Simulation summary

GGA-PBEsol predicts that ordered Sn0.5Ge0.25Si0.25 (space group R3m) (uniaxially strained by -1% along [0001]) has an electronic density of states near the Fermi level (within about 0.2 eV) of 0.191 states/eV per atom, an E(ε) − E(0) of 0.776 meV per atom and a uniaxial stress σ (positive in tension) of -0.822 GPa.
GGA-PBE gives BaSrTi2O6 (BST50) (space group P4/mmm) a crystallographic density D_x of 5.457 g/cm³, an average nearest-neighbour interatomic distance of 2.146 Å, a lattice parameter a of 3.988 Å, a lattice parameter c of 7.972 Å and an average distance from the Ti site to its 6 nearest neighbors of 1.994 Å.
GGA-PBE gives Li2TaNbS6 (space group R3) an electron effective mass m* of 0.56 m_0.
GGA-PBE gives the copper bismuth telluride CuBiTe2 (space group R3m) (remark: doubtful: it includes the strain energy of another functional's geometry) a formation energy per atom of 0.02 eV/atom. Experimentally, CuBiTe2 (phase not stated) has a formation enthalpy of -61.3 kJ/mol (298 K, EMF).
revTPSS predicts that FePd (iron palladium) (space group P-6m2) has an electronic density of states near the Fermi level (within about 0.2 eV) of 0.917 states/eV per atom, an average v_F of 3.421 10⁵ m/s, a spin polarization near the Fermi level of -70.07 % and a highest spin moment of any atom of 2.865 μ_B. In experiments on FePd (CuAuI type, P4/mmm), the ordered moment is 2.85 μB (for Fe).
PET-OMAD-S+D3(BJ) (machine-learned potential) gives In4Al2B2Sb3As5 (space group C2) a Voigt–Reuss–Hill shear modulus of 29.99 GPa, a modulus of elasticity (Hill average) of 78.25 GPa, a ΔE vs. Amm2 order of 0.195 meV per atom, an isotropic Poisson ratio (VRH) of 0.305, an empirically predicted hardness H_V of 4.528 GPa and a speed of sound (longitudinal, polycrystalline) of 4.394 km s⁻¹.
SevenNet-0 (machine-learned potential) gives MgInAlO4 (space group R3m) (+2% uniaxial strain along [1-100], other dimensions held) an E(ε) − E(0) of 3.225 meV per atom and a uniaxial stress σ (positive in tension) of 4.418 GPa.
MACE-MPA-0 (machine-learned potential) predicts that the Ru-Co-Cu compound RuCo3Cu2 (space group Pmmm) has a formation energy per atom of 0.21 eV/atom.
GGA-PBEsol predicts that the Ru-Co-Ni compound Ru3Co3Ni (space group R3m) (uniaxially strained by -1.5% along [0001]) has an electronic density of states near the Fermi level (within about 0.2 eV) of 1.425 states/eV per atom, a spin polarization near the Fermi level of -22.94 %, a highest spin moment of any atom of 1.401 μ_B, an E(ε) − E(0) of 3.835 meV per atom and a uniaxial stress σ (positive in tension) of -6.798 GPa.
HSE06@PBE predicts that high quartz (silica) ([1-100], [11-20] shear strain component = +1.5%) has a theoretical lowest direct band-gap energy E_dir of 7.680 eV. Experimentally, unstrained SiO2 (P42/mnm) has an optical gap of 8.75 eV (single crystal, 290 K, optical absorption threshold).
GGA-PBE gives ordered Ba0.5Sr0.5F2 (space group P4/mmm) a formation energy per atom of -3.89 eV/atom.
revTPSS predicts that the Ni-Fe compound NiFe (space group R-3m) (+1.5% equibiaxial strain in (0001)) has an electronic density of states near the Fermi level (within about 0.2 eV) of 0.893 states/eV per atom, an average v_F of 3.518 10⁵ m/s, a spin polarization near the Fermi level of -64.27 % and a highest spin moment of any atom of 2.573 μ_B. Measurements on unstrained Fe0.5Ni0.5 (alloy, Fm-3m) find an ordered moment of 2.54 μB (single crystal, for Fe, 300 K, disordered, neutron scattering).
GGA-PBE predicts that cubic perovskite potassium nickel trifluoride (uniaxially strained by +2.4% along [110]) (remark: doubtful) has an electron effective mass m* of 2.30 m_0.
GGA-PBEsol predicts that the Mn-Fe-Pt-Ni compound Mn2FePtNi4 (space group Pmm2) (-1.5% equibiaxial strain in (010)) has a magnetic moment per atom of 1.25 μB per atom.
GGA-PBEsol predicts that fcc cobalt has a bulk modulus B of 248 GPa. Experiment gives it a bulk modulus of 182 GPa (300 K).
HSE predicts that Mn2Co2N (space group Cmmm) has a highest spin moment of any atom of 2.875 μ_B.
GFN1-xTB (tight binding) predicts that SnGeBi4Te8 (space group C2/m) has a V/N of 28.3 Å³/atom.
GGA-PBE predicts that W2MoGeSi5 (space group Cm) ((001)-plane biaxial strain: +1.5%, cell clamped out of plane) has an E(ε) − E(0) of 9.660 meV per atom and a ⟨σ_∥⟩ (tension positive) of 7.269 GPa.
GGA-PBE predicts that SrPbSn2Se6 (space group P4/mmm) (remark: doubtful: it includes the strain energy of another functional's geometry) has a formation energy per atom of -0.32 eV/atom.
MACE-MPA-0 (machine-learned potential) predicts that the Co-Ru compound CoRu (space group Pm-3m) has a V/N of 12.5 Å³/atom.
HSEsol predicts that the cadmium aluminum gallium sulfide CdAlGaS4 (space group I-4) (-2% equibiaxial strain in (110)) has a theoretical lowest direct band-gap energy E_dir of 3.393 eV.
optB88-vdW predicts that the niobium titanium oxide Nb3TiO8 (space group Cmmm) has an electronic density of states near the Fermi level (within about 0.4 eV) of 0.438 states/eV per atom.
GGA-PBEsol gives HgInAlTe4 (space group I-4) (+1.2% uniaxial strain along [110]) a lattice parameter c of 12.14 Å, a crystallographic density D_x of 6.152 g/cm³, an average nearest-neighbour interatomic distance of 2.689 Å, a shortest bond length from Te to its first coordination sphere of 2.635 Å, a distance from Te to its farthest first-shell neighbor of 2.835 Å and a strain averaged over the two transverse directions of -0.288 %.
LDA gives Al2Ga2P3As (space group Pm) (+1.6% uniaxial strain along [100], other dimensions held) an electron effective mass m* of 0.25 m_0.
HSE gives the copper scandium tin oxide CuScSn2O6 (space group R3) (using the CuAlSn2O6 cell parameters) a theoretical lowest direct band-gap energy E_dir of 1.772 eV.
MACE-MPA-0 (machine-learned potential) predicts that LiH (lithium hydride) (space group Fm-3m) (-2% equibiaxial strain in (001)) has an E(ε) − E(0) of 2.106 meV per atom and a ⟨σ_∥⟩ (tension positive) of -2.241 GPa.
optB88-vdW predicts that the lithium tantalum oxide Li5TaO5 (space group C2/m) (uniaxially strained by +1.6% along [100], zero transverse strain) (remark: doubtful) has an electron effective mass m* of 1.01 m_0.
r²SCAN gives the Ti-Hg compound Ti3Hg (space group Pm-3m) a V/N of 17.4 Å³/atom. In experiments on it, the volume is 18.07 Å³/atom (diffraction).
PBE+D3(BJ) gives SbNbTe4 (space group P-6m2) (+1.2% uniaxial strain along [1-100]) a strain averaged over the two transverse directions of -0.441 %.
r2SCAN+rVV10 gives the indium scandium zinc oxide InScZnO4 (space group R3m) (using the InGaZnO4 cell parameters) an electron effective mass m* of 0.30 m_0.
SevenNet-0 (machine-learned potential) gives the yttrium gallium nitride Y3GaN4 (space group R-3m) a V/N of 13.5 Å³/atom.
GGA-PBE predicts that the cobalt palladium arsenide CoPd2As (space group Pnma) has a lattice parameter a of 5.551 Å, a unit cell dimension b of 7.648 Å and a lattice parameter c of 5.485 Å.